We ran DFT-r2SCAN on Ca<sub>2</sub>Mg<sub>2</sub>Cu<sub>6</sub>Zn<sub>9</sub> (0001) (No. 166) and found that its surface energy is 1.06 J m⁻².
We ran DFT-HSE06 on Sr<sub>3</sub>Al<sub>2</sub>O<sub>6</sub> (No. 167) and found that its enthalpy of formation is -3.02 eV per atom. Experiment gives Sr3Al2O6 (Pa-3) a formation enthalpy of -844.79 kcal/mol, or -3.3303 eV/atom (298 K).
We ran r²SCAN+U+rVV10 on orthorhombic CuGeO3 (Pmma) and found that its theoretical bandgap energy is 2.43 eV. When it is measured, the band gap is 3.5 eV (orthorhombic chain germanate, optical absorption).
When Mg<sub>2</sub>InO<sub>2</sub>(BO<sub>3</sub>) (No. 10) (temperature: 300) is calculated with DFT-r2SCAN, the lattice thermal conductivity along the most conductive direction at 300 K (BTE, r2SCAN) is 13.67 W/m·K, the isotopically pure average lattice thermal conductivity at 300 K (r2SCAN, BTE) is 9.81 W/m·K, the r2SCAN BTE 4ph share of heat-carrying phonon scattering at T = 300 K is 9.0 %, the r2SCAN BTE mean free path Λ<sub>50</sub> at 50% thermal conductivity accumulation at 300 K is 25.7 nm, the lattice contribution to the thermal conductivity along a at 300 K (Boltzmann transport, r2SCAN functional) is 4.86 W/m·K and the b-axis κ<sub>l</sub> at T = 300 K obtained by solving the BTE with the r²SCAN functional is 13.67 W/m·K.
We ran r²SCAN+U on LiNiAsO<sub>4</sub> (No. 62) and found that its theoretical bandgap energy is 3.86 eV.
When Ca<sub>2</sub>Sb<sub>2</sub>O<sub>7</sub> (No. 74) (start: r²SCAN, carriers: holes) is calculated with G0W0 from r²SCAN, with spin-orbit coupling where it matters, at 300 K, the m*<sub>DOS</sub> (holes, G0W0) is 4.16 m_e.
When Zn<sub>4</sub>In<sub>2</sub>As<sub>3</sub>I<sub>5</sub> (No. 25) is calculated with DFT-r2SCAN, the effective electron mass m<sub>n</sub>* in the direction of lowest mass is 0.10 m_e, the electron effective mass in the heaviest direction is 0.24 m_e, the DOS effective mass of electrons m<sub>de</sub> is 0.15 m_e, the CB to CB+1 separation ΔE at the CBM k-point is 0.93 eV, the minimum energy separation to the next conduction band for states near the CBM is 0.82 eV and the splitting between the spin-up and spin-down conduction band minima is 0.00 eV.
When TiNb<sub>3</sub>V<sub>7</sub>Mo (No. 8) is calculated with DFT-r2SCAN, the atomic volume is 15.2 Å3/atom.
We ran DFT-r2SCAN on Sm<sub>3</sub>Pd<sub>4</sub>As<sub>4</sub> (No. 71) and found that its enthalpy of formation is -1.15 eV per atom.
We ran r²SCAN+rVV10 on WMoSe<sub>2</sub>S<sub>2</sub> (0001) (No. 164) and found that its IP is 5.38 eV.
When K<sub>2</sub>BeSnTe<sub>4</sub> (No. 15) (temperature: 300) is calculated with Boltzmann equation in PET-MAD, on a structure that the potential relaxed and DFT didn't, the directionally averaged lattice contribution to the thermal conductivity at 300 K (MLFF + BTE) is 0.27 W/m·K, the BTE-calculated κ<sub>latt</sub> in the direction of easiest heat flow at 300 K (ML interatomic potential) is 0.31 W/m·K, the LTC in the most thermally resistive direction at 300 K from the phonon Boltzmann equation with MLIP force constants is 0.19 W/m·K, the lattice thermal conductivity anisotropy ratio κ<sub>max</sub>/κ<sub>min</sub> at 300 K (BTE, machine-learned potential) is 1.67, the mean lattice contribution to the thermal conductivity at 300 K with all elements monoisotopic (Boltzmann equation, machine-learnt potential) is 0.27 W/m·K and the average fractional linewidth Γ/ω at T = 300 K from the phonon BTE with an ML potential is 7.82 %.
We ran DFT-r2SCAN on HgZn<sub>5</sub>Se<sub>3</sub>S<sub>3</sub> (No. 25) and found that its modulus of rigidity is 29 GPa and its E is 75 GPa.
When Sr<sub>4</sub>LaPt<sub>2</sub> (No. 2) (no spin) is calculated with DFT-r2SCAN, the atomic volume is 36.1 Å3/atom.
We ran DFT-r2SCAN on the (001) surface of ScAg3 (I4/mmm) and found that its surface energy is 1.33 J m⁻².
When HgBe<sub>4</sub>I<sub>10</sub> (No. 12) is calculated with DFT-r2SCAN, the electronic dielectric permittivity ε<sub>el</sub> (r2SCAN meta-GGA) is 3.49.
We ran DFT-r2SCAN on CaC (No. 15) and found that its B<sub>0</sub> is 34 GPa.
When Fe<sub>4</sub>O<sub>5</sub> (No. 63) is calculated with r²SCANh (remark: the magnetic order is undecided), the total magnetic moment per atom is 0.50 μB per atom.
When O3-type NaCoO<sub>2</sub> (temperature: 300) is calculated with Boltzmann equation in r²SCAN+U, the r2SCAN+U BTE lattice thermal conductivity κ<sub>lat</sub> at 300 K, averaged over x, y and z is 40.79 W/m·K, the lattice thermal conductivity along the least conductive direction at 300 K (r2SCAN+U) is 16.12 W/m·K, the κ<sub>lat</sub> anisotropy (most conductive over least conductive direction) at T = 300 K calculated with r2SCAN+U is 3.3, the mean fractional phonon linewidth ⟨Γ/ω⟩ at T = 300 K from r²SCAN+U is 0.8 % and the wave-like tunneling fraction of the lattice thermal conductivity at 300 K from the Boltzmann transport equation with r2SCAN+U is 0.00 %. As measured, it has a thermal conductivity of 37 W/(m K) (in the basal plane, 300 K).
When CsIn(TeO<sub>3</sub>)BrCl (No. 14) is calculated with DFT-r2SCAN, the atomic volume is 24.6 Å3/atom.
We ran DFT-r2SCAN on HoScB<sub>4</sub> (No. 191) and found that its ρ(300 K) is 11.9 μΩ·cm.
When Rb3Ag (P21/m) (wavelength: 633, thickness: 10) is calculated with DFT-r2SCAN, the lowest of the three principal plasma energies is 2.01 eV, the plasma frequency anisotropy ω<sub>p</sub>,mid/ω<sub>p</sub>,max along the principal axes is 0.74, the transparency bandwidth above the lowest plasmon energy is 14.79 eV, the R(633 nm) is 48 %, the Q<sub>LSP</sub> (−ε′/ε″) at 633 nm is 0.99 and the L* value is 71.
When the (11-28) surface of Ti2B2C (P63/mmc) is calculated with DFT-PBEsol, the E<sub>vac</sub> − E<sub>F</sub> is 4.19 eV.
When Ni4TaNb4Sb3O24 (P-1) is calculated with r²SCAN+U, the maximum atomic magnetic moment μ<sub>max</sub> is 1.71 Bohr magnetons, the saturation magnetization is 0.00 T and the energetic preference for ferromagnetism over the lowest-lying alternative ordering is -4 meV per magnetic atom.
We ran Boltzmann equation in the hybrid HSE06 on K<sub>5</sub>CuO<sub>2</sub>(O<sub>2</sub>) (No. 9) (temperature: 300) (remark: relaxed again to a c axis 15% longer than its try's) and found that its HSE06 lattice thermal conductivity κ<sub>lat</sub> at 300 K, averaged over x, y and z is 0.97 W/m·K, its min. principal κ<sub>L</sub> (300 K, BTE, HSE06) is 0.80 W/m·K, its ratio of maximum to minimum directional lattice thermal conductivity at 300 K from the Boltzmann transport equation with HSE06 is 1.55, its average fractional linewidth Γ/ω at T = 300 K from the HSE06 phonon BTE is 6.19 % and its relative weight of the Wigner coherence term in κ<sub>lat</sub> at 300 K (BTE with the HSE06 hybrid functional) is 44.78 %.
When Sr<sub>2</sub>Pd (No. 62) is calculated with isotropic Eliashberg theory in r²SCAN, the isotropic Migdal–Eliashberg critical temperature is 0.0 K.
When Cs4CoTiO6 (Amm2) (start: r²SCAN) is calculated with spin-polarised G0W0 from r²SCAN, the energy of the lowest unoccupied d state above the CBM (G0W0 from r2SCAN) is 0.00 eV.
We ran DFT-PBEsol on BaRh<sub>2</sub>Ge<sub>2</sub> (No. 139) and found that its modulus of rigidity is 46 GPa and its E is 115 GPa.
When MnIrAl<sub>4</sub> (No. 47) is calculated with DFT-r2SCAN, the total magnetic moment per atom is 0.00 μB per atom.
When MgIn<sub>3</sub>AsSe<sub>4</sub> (No. 160) is calculated with r²SCAN+rVV10, the enthalpy of formation is -0.75 eV per atom.
When ScZr<sub>2</sub>Pd (No. 63) is calculated with DFT-r2SCAN, the total magnetic moment per atom is 0.00 μB per atom.
When the (11-20) surface of RbTlNb2Mo2O12 (R3m) (another cut) is calculated with DFT-r2SCAN (remark: may be polar), the surface energy is 1.98 J m⁻².
When HgTaO3 (P-4c2) is calculated with DFT-r2SCAN, the modulus of rigidity is 74 GPa and the E is 186 GPa.